Calculated properties

HISS run on BaZnCd in C2/m, no. 12 finished: calculated band gap = 0.0 eV
HSE06 run on Sn2Ge5Si in R3m finished: calculated band gap = 0.0 eV
HSE06 run on Ta4GaSiN2 in P-6m2, no. 187, using the V4GaSiN2 cell parameters finished: calculated band gap = 0.0 eV
LDA run on TaPtAl in F-43m finished: calculated band gap = 0.5 eV
PBEsol run on ordered Ti0.75Zr0.25Ru in Pmmm, no. 47 finished: calculated band gap = 0.0 eV
TM run on GaZn2Ge in R3m finished: calculated band gap = 0.0 eV
PBEsol run on ordered In0.75Al0.25P in I-42m, no. 121, -0.8% (100) biaxial strain finished: calculated band gap = 1.2 eV; vs measured: In0.75Al0.25P (alloy, P63mc): band gap = 2.05 eV (nanostructure, 300 K, cathodoluminescence)
SCAN+rVV10 run on InGa2P2As in Cm, no. 8 finished: calculated band gap = 1.2 eV